Simulation summary

We ran PBE on AcIr2B2 in #70 and found that its formation energy is -0.7 eV/atom.

When cubic PbZrO3 in Pm-3m is calculated with r2SCAN+rVV10, the formation energy is -2.7 eV/atom.

When SnSb2Te4 in #166 is calculated with r2SCAN+rVV10, the formation energy is -0.2 eV/atom. When SnSb2Te4 (R-3m) is measured, the formation enthalpy is -143.6 kJ/mol (powder, 298 K, EMF of concentration cells).

When ZrVP in #62 is calculated with r²SCAN, the formation energy is -1.2 eV/atom.

We ran r2SCAN+rVV10 on Cu3I2Cl in C2/m and found that its formation energy is -0.3 eV/atom.

When antiperovskite Co3ZnC is calculated with PBE, the formation energy is 0.0 eV/atom.

We ran r2SCAN+rVV10 on NbOCl2F in #113 and found that its formation energy is -2.4 eV/atom.

When SrSn3S4 in #160 is calculated with r2SCAN+rVV10, the formation energy is -1.0 eV/atom.

When ScRhAs in #189 is calculated with PBE, the formation energy is -1.1 eV/atom.

When CuNbTe2 in #186 is calculated with r2SCAN+rVV10, the formation energy is -0.3 eV/atom.

When BaYPb in #139 is calculated with PBE, the formation energy is -0.5 eV/atom.

We ran r²SCAN on TaSn2 in #70 and found that its formation energy is 0.0 eV/atom.